Simulation summary

rock salt tantalum monocarbide in Fm-3m, No. 225 | DFT-PBE | DOS near EF (about ±0.2 eV): 0.313 states/eV per atom | mean Fermi velocity ⟨vF⟩: 9.644 10⁵ m/s
LuTaO4 (lutetium tantalate) in P2/c, No. 13, uniaxially strained by +0.75% along [100] | DFT-PBE (remark: doubtful: this method may have relaxed the cell to another structure than the given one) | maximum first-shell bond length around oxygen: 2.192 Å
Pt3Au in Pm-3m, on the lattice of Fe3Au | DFT-PBEsol | mean distance to the closest neighbouring atom: 2.621 Å | ⟨d⟩ from the Pt site to its 12 NNs: 2.621 Å
WMnB8 in P2/m, No. 10 | DFT (LDA) | DOS near EF (about ±0.2 eV): 0.202 states/eV per atom | spin polarisation of the electronic states near the Fermi level: 22.18 % | maximum local spin moment: 0.517 μB
ordered Ta0.5Nb0.5C in P-6m2, No. 187, P-6m2-type order, 62% pairs of dissimilar atoms | PET-OMAD-S (machine-learned potential) | relative energy taking the P-6m2 atomic ordering with 25% unlike-species pairs as zero: 0.144 meV/atom
ZrTiMoN3 in P3m1, No. 156 | MACE-MPA-0 (machine-learned potential) (remark: without LO-TO splitting) | highest Γ-point phonon frequency: 482 cm^-1
NaLiNi2F7 in C2/m, No. 12 | PBE+U | magnetic moment: 0.18 μB/atom
PtCoNiSi6 in P3m1 | DFT-PBEsol | density ρ: 6.456 g/cc | mean distance to the closest neighbouring atom: 2.311 Å | cell parameter a: 3.850 Å | c-axis length: 9.641 Å | ⟨d⟩ from the Pt site to its 8 NNs: 2.466 Å
chalcopyrite CuGaTe2 in I-42d, +0.8% biaxial strain in the (001) plane | PW91 | elastic strain energy: 0.824 meV/atom | mean in-plane stress σ∥ (positive = tensile): 0.559 GPa
ordered InCl0.5Br0.5 in Amm2, No. 38, using the Li2ClBr cell parameters | DFT-PBE | DOS near EF (about ±0.2 eV): 0.194 states/eV per atom | mean Fermi velocity ⟨vF⟩: 4.201 10⁵ m/s
WV2MoO10 in P-4, No. 81, uniaxially strained by -1% along [100] | mBJ | maximum local spin moment: 0.958 μB
NiPS3 (nickel thiophosphate) in C2/m, No. 12, -0.75% biaxial strain parallel to (001) | r2SCAN0 | magnetic moment: 0.00 μB/atom
SiC (silicon carbide) in P6_3mc, No. 186, -0.8% biaxial strain parallel to (0001) | DFT-PBE | CBM effective mass: 0.42 mₑ [observed: unstrained SiC (alpha, wurtzite, P63mc): electron mass = 0.6 m_e (300 K)]
CuAu-ordered AlGaAs2 in P-4m2, +3% biaxial strain in the (110) plane | PBE+D3 | elastic strain energy: 13.29 meV/atom | mean in-plane stress σ∥ (positive = tensile): 2.941 GPa
rhombohedral perovskite potassium niobium oxide | PET-MAD-S 1.6 (machine-learned potential) | mean atomic volume: 13.1 Å³ per atom [observed: KNbO3 (P4mm): volume = 12.98 Å³/atom (diffraction)]
2H-Si0.5Ge0.5 | DFT-PBEsol | total energy with respect to the Pmm2 structure: 11.22 meV/atom
FeMg3S8 in R-3 | GW (G₀W₀@PBE) | computed band gap: 1.08 eV
Mn4NiSb2 in I4/mcm, No. 140 | DFT-PBE | maximum local spin moment: 3.260 μB
Ce3HfO8 in C2/m, No. 12 | DFT-PBEsol | ΔHf: -3.47 eV/atom
ordered In0.75Ga0.25As in R3m, No. 160, using the In3GaP4 cell parameters | DFT-PBEsol | lowest optical-branch frequency at the BZ center (negative for an imaginary mode): 22.77 cm^-1
AlVTe4 in I-4, No. 82 | PET-OMat-S (machine-learned potential) | B0: 14 GPa
Mg2AlTaO6 in Fm-3m | DFT (r2SCAN) | computed direct gap Eg,dir: 2.489 eV
Ga4TeSe2S in P3m1, No. 156 | HSE06@PBE | computed band gap: 0.94 eV
vacancy-ordered double perovskite cesium chloroplatinate, -1.5% biaxial strain parallel to (001) | DFT-PBEsol | lowest optical-branch frequency at the BZ center (negative for an imaginary mode): 48.87 cm^-1 | one-third of the trace of the high-frequency dielectric tensor: 3.306 | n∞ (orientational average): 1.818 [observed: unstrained Cs2PtCl6 (cubic I1_1, Fm-3m): refractive index = 1.757 (at 589 nm)]